First-principles data

Task: estimate the rigid-ion Morse (force field) result for cubic barium metatitanate (+1% (001) biaxial strain).
Answer: average volume per atom 12.9 Å3/atom
In the lab, unstrained BaTiO3 (Pm-3m) shows a volume of 13.14 Å³/atom (298 K, diffraction).

Q: What does SevenNet-0 (machine-learned potential) give for the calcium lanthanum titanium oxide CaLaTi2O6 [#225] (at 3 GPa)?
A: The average volume per atom is 11.9 Å3/atom.

Task: estimate the PET-OMat-S (machine-learned potential) result for the cobalt hafnium silicide Co2HfSi2 [#139] (-1.2% (001) biaxial strain).
Answer: average volume per atom 13.2 Å3/atom

Task: estimate the PET-OMat-S (machine-learned potential) result for intermetallic LiAg2 [#191].
Answer: average volume per atom 18.0 Å3/atom